{"compound": "cubic LaMnO₃", "method": "r2SCAN+U", "ΔHf [eV atom⁻¹]": -2.96, "observed": "LaMnO3 (Pnma): formation enthalpy = -1425 kJ/mol (298.15 K, experimental standard enthalpy)"}
{"compound": "tetragonal Pt₈Zn₂As", "space_group": "P4/mmm", "method": "r²SCAN", "volume-normalized absorption cross section of a small nanosphere in water (400–700 nm) [μm²/μm³]": 12, "volume-normalized absorption cross section of a small nanosphere in water (700–1350 nm) [μm²/μm³]": 3.2}
{"compound": "orthorhombic Ba₃GaS₄Cl", "space_group": "Pnma", "method": "r2SCAN+rVV10", "elastic stiffness constant C44 [GPa]": 27.7, "elastic stiffness constant C55 [GPa]": 20.6, "elastic stiffness constant C66 [GPa]": 20.2}
{"compound": "triclinic K₃In(IO₃)₆", "space_group": "P-1", "method": "r²SCAN", "hole effective mass at 12° from [1−11] [m₀]": 3.4, "hole effective mass at 27° from the normal to the ac plane [m₀]": 5.4, "hole effective mass at 9° from [10−1] [m₀]": 10}
{"compound": "Rb2CoF4", "space_group": "I4/mmm", "method": "r2SCAN+U", "principal component of the electric field gradient at the rubidium site [×10²¹ V/m²]": -0.45, "η of the EFG at Rb": 0.20, "abs(CQ) for Rb [MHz]": 1.45, "frequency of the uppermost Rb NQR line [MHz]": 0.730, "principal component of the electric field gradient at the cobalt site [×10²¹ V/m²]": 9.34, "η of the EFG at Co": 0.38}
{"compound": "trigonal RbInZrF₆", "space_group": "P-31c", "method": "r2SCAN + spin-orbit coupling", "magnitude of the valence-band spin splitting [meV]": 0.00, "spin-splitting parameter α of the valence band [eV Å]": 0.00, "conduction-band spin splitting Δc [meV]": 0.00, "conduction band spin splitting parameter αc [eV Å]": 0.00}
{"compound": "cubic Fe₃Ir₄Al₈", "space_group": "Pm-3m", "method": "r²SCAN", "absolute value of the spin moment μS at the Fe site (SOC included) [Bohr magnetons]": 0.86}
{"compound": "monoclinic CaLa₃Mn₄O₁₀", "space_group": "Pc", "method": "r2SCAN+U", "magnetic moment [μB per atom]": 0.00}